DFT results

cubic Co3O4; rVV10; bulk modulus B_0: 204 GPa [experiment: bulk modulus = 190.5 GPa (polycrystal, 295 K, resonant ultrasound spectroscopy)]
Cd2SiO4 (Fddd, #70); RPBE; elastic stiffness constant C33: 225 GPa; elastic stiffness constant C44: 22.4 GPa; elastic stiffness constant C66: 29.4 GPa
Ag6Mo10O33 (silver molybdenum oxide) (P-1, #2); r²SCAN0; calculated minimum direct band gap: 4.37 eV
Ti-Ga compound Ti2Ga (P63/mmc, #194); HSEsol; net magnetic moment μ: 0.28 Bohr magnetons per atom
KInS2 (potassium indium sulfide) (C2/c, #15); vdW-DF3-opt2; volume per atom: 27.8 Å³/atom [experiment: volume = 27.91 Å³/atom (diffraction)]
MgO (Fm-3m); LDA (remark: without LO-TO splitting); highest Γ-point phonon frequency: 408 1/cm [experiment: highest zone-centre phonon = 401 cm⁻¹ (rocksalt, powder, IR absorption)]
CaMg2Bi2 (P-3m1); AM05; volume per atom: 29.7 Å³/atom [experiment: volume = 29.76 Å³/atom (diffraction)]
anatase (TiO2); r²SCAN+D4; a-axis length: 3.771 angstrom; lattice parameter c: 9.553 angstrom [experiment: a = 3.785, c = 9.513 Å (anatase, powder, diffraction database)]
Cu4O3 (I41/amd); MS2; volume per atom: 11.8 Å³/atom [experiment: volume = 12.09 Å³/atom (diffraction)]
Ca4LaO(BO3)3 (Cm, #8); revTPSS; bulk modulus B_0: 96 GPa
LaOBr (P4/nmm, #129); HSEsol; calculated energy band gap: 5.08 eV [experiment: band gap = 5.35 eV (powder, diffuse reflectance)]
spinel Ge3N4; r²SCAN0; volume per atom: 9.6 Å³/atom
calcite CaCO3 (R-3c); HSEsol; a-axis length: 4.968 angstrom; lattice parameter c: 16.873 angstrom [experiment: a = 4.99, c = 17.1 Å (calcite)]
rock-salt YbSe (Fm-3m, #225); PBE+D3; a-axis length: 5.755 angstrom [experiment: a = 5.93 Å]
K2AgVS4 (potassium silver vanadium sulfide) (Fddd, #70); B3LYP; calculated energy band gap: 2.73 eV
monoclinic NiP2; OFR2; a-axis length: 6.419 angstrom; lattice constant b: 5.575 angstrom; lattice parameter c: 5.587 angstrom; lattice parameter β: 119.48 ° [experiment: a = 6.374, b = 5.616, c = 5.629 Å (single crystal, 100 K, single-crystal X-ray diffraction, on the paper's own axes)]
wurtzite GaN (P63mc); r2SCAN; clamped-ion dielectric permittivity ε(∞): 5.42 [experiment: electronic permittivity = 5.5]
DyCuGe (dysprosium copper germanide) (P63mc, #186); HSEsol; formation energy per atom: -0.81 eV per atom
Mn2ZnAs2 (manganese zinc arsenide) (P-3m1, #164); LDA (remark: it relaxed far from the starting structure); a-axis length: 3.525 angstrom; lattice parameter c: 6.937 angstrom [experiment: a = 4.099, c = 6.572 Å (diffraction)]
CuFeS2 (copper iron sulfide) (I-42d, #122); optB86b-vdW; longitudinal elastic wave velocity: 4.96 km/s; shear sound velocity: 2.21 km/s; θ_D: 284 K [experiment: longitudinal speed of sound = 4.72 km/s (tetragonal chalcopyrite, ceramic, 300 K, ultrasonic 5 MHz transducer), transverse speed of sound = 2.536 km/s (tetragonal chalcopyrite, ceramic, 300 K, ultrasonic 5 MHz transducer), Debye temperature = 319 K (tetragonal chalcopyrite, ceramic, 300 K, from elastic constants, derived from ultrasonic sound velocities)]
beta-Na2S2, using the r²SCAN-relaxed structure; diffusion Monte Carlo; cohesive energy per atom: 3.07 eV per atom
claudetite I (As2O3); rVV10; a-axis length: 4.559 angstrom; lattice constant b: 12.855 angstrom; lattice parameter c: 6.761 angstrom; lattice parameter β: 127.03 ° [experiment: a = 4.546, b = 13.001 Å (X-ray diffraction, on the paper's own axes)]
K2Mg(CO3)2 (R-3m); r2SCAN; elastic stiffness constant C33: 64.0 GPa; elastic stiffness constant C44: 10.0 GPa; elastic stiffness constant C66: 61.8 GPa
CsCl-type CsBr (Pm-3m, #221); optB86b-vdW; transverse optical phonon frequency at the Γ point: 75.7 1/cm [experiment: zone-centre TO phonon = 74 cm⁻¹ (infrared absorption maximum)]
sphalerite-type CuF; BLYP; volume per atom: 15.1 Å³/atom
FeGa3 (P42/mnm); r²SCAN+D4; longitudinal elastic wave velocity: 5.61 km/s; shear sound velocity: 3.29 km/s; θ_D: 434 K [experiment: Debye temperature = 382 K (single crystal, calorimetric, T^3 term of heat capacity below 3 K)]
rock-salt RbF, using the r²SCAN-relaxed structure; G0W0 from PBE; calculated minimum direct band gap: 9.69 eV [experiment: band gap = 10.0 eV (approximate value)]
alpha-SnSe (Pnma, #62); PBEsol; elastic stiffness constant C33: 45.8 GPa; elastic stiffness constant C44: 43.9 GPa; elastic stiffness constant C66: 17.7 GPa
cubic SiP2O7 (Pa-3, #205); PBEsol, harmonic, on the crystal relaxed again in that (remark: without LO-TO splitting); highest Γ-point phonon frequency: 1328 1/cm [experiment: highest zone-centre phonon = 1234 cm⁻¹ (cubic, polycrystal, Ag mode, Raman spectroscopy)]
2H-SnS2; HSE06+D3 (remark: the highest of several in any direction); ν_LO(Γ): 373 1/cm
ScF3 (scandium fluoride) (Pm-3m, #221); r²SCAN+D4; G_iso: 44.1 GPa; isotropic Young's modulus: 115 GPa; isotropic Poisson ratio ν: 0.307; elastic stiffness constant C11: 262 GPa; elastic stiffness constant C12: 18.6 GPa; elastic stiffness constant C13: 18.6 GPa
Y-Ga compound YGa (Cmcm, #63); vdW-DF3-opt2; volume per atom: 23.5 Å³/atom [experiment: volume = 23.79 Å³/atom (diffraction)]